| Formula | Symmetry | System | Theory | Result | observed |
|---|---|---|---|---|---|
| NiRuZnAl | F-43m | 99Ru Mössbauer spectrum | DFT-r2SCAN | ruthenium isomer shift referenced to metallic ruthenium -0.46 mm/s; Ru Mössbauer quadrupole coupling constant e²qQ 0.00 mm/s | - |
| CaMgSi | P-62m | - | DFT-HSE06 | calculated band-gap energy 0.33 eV | CaMgSi (Pnma): band gap = 0.26 eV (photoemission) |